Calculated properties

DFT (PBEsol) predicts that La2PtAu (R3m) (remark: without LO-TO splitting) has a highest phonon wavenumber at q = 0 (without LO–TO splitting) of 141 cm-1.
HSEsol gives PtIn2 (Fm-3m) (+1.5% shear strain between [110] and [001]) (remark: without LO-TO splitting) a highest phonon wavenumber at q = 0 (without LO–TO splitting) of 147 cm-1.
hybrid DFT (HSE06) predicts that A-type gadolinium(III) oxide ((10-10) plane strained biaxially by -1.2%) (remark: without LO-TO splitting) has a highest phonon wavenumber at q = 0 (without LO–TO splitting) of 485 cm-1. Measurements on unstrained Gd2O3 (Ia-3) find a highest zone-centre phonon of 569 cm⁻¹ (powder, Raman).
DFT (PBEsol) gives BaSrMgB2S6 (Cm) (+1% biaxial strain in the (100) plane) (remark: without LO-TO splitting) a highest phonon wavenumber at q = 0 (without LO–TO splitting) of 855 cm-1.
hybrid DFT (HSE06) gives Sn2GeSi5 (P3m1) (remark: without LO-TO splitting) a highest phonon wavenumber at q = 0 (without LO–TO splitting) of 470 cm-1.
DFT (r2SCAN) predicts that LiHg2BSe4 (I-4) ((001) plane strained biaxially by +1.5%) (remark: without LO-TO splitting) has a highest phonon wavenumber at q = 0 (without LO–TO splitting) of 549 cm-1.
PET-OMat-S (machine-learned potential) predicts that Ca3TaN3 (Cmcm) (remark: without LO-TO splitting) has a highest phonon wavenumber at q = 0 (without LO–TO splitting) of 779 cm-1.
hybrid DFT (HSE06) predicts that Cd4LaY (F-43m) (remark: without LO-TO splitting) has a highest phonon wavenumber at q = 0 (without LO–TO splitting) of 171 cm-1.
hybrid DFT (HSE06) predicts that Ti2AlN MAX phase (under uniaxial strain of +2% in the [1-100] direction, other dimensions fixed) (remark: without LO-TO splitting) has a highest phonon wavenumber at q = 0 (without LO–TO splitting) of 613 cm-1.
DFT (r2SCAN) predicts that Mg2Zn3S5 (R3m) (remark: without LO-TO splitting) has a highest phonon wavenumber at q = 0 (without LO–TO splitting) of 399 cm-1.
DFT (PBEsol) predicts that KNaSe (P4/nmm) (remark: without LO-TO splitting) has a highest phonon wavenumber at q = 0 (without LO–TO splitting) of 208 cm-1.
DFT (r2SCAN) gives LaZnAl (Imm2) ((001) plane strained biaxially by +1%) (remark: without LO-TO splitting) a highest phonon wavenumber at q = 0 (without LO–TO splitting) of 259 cm-1.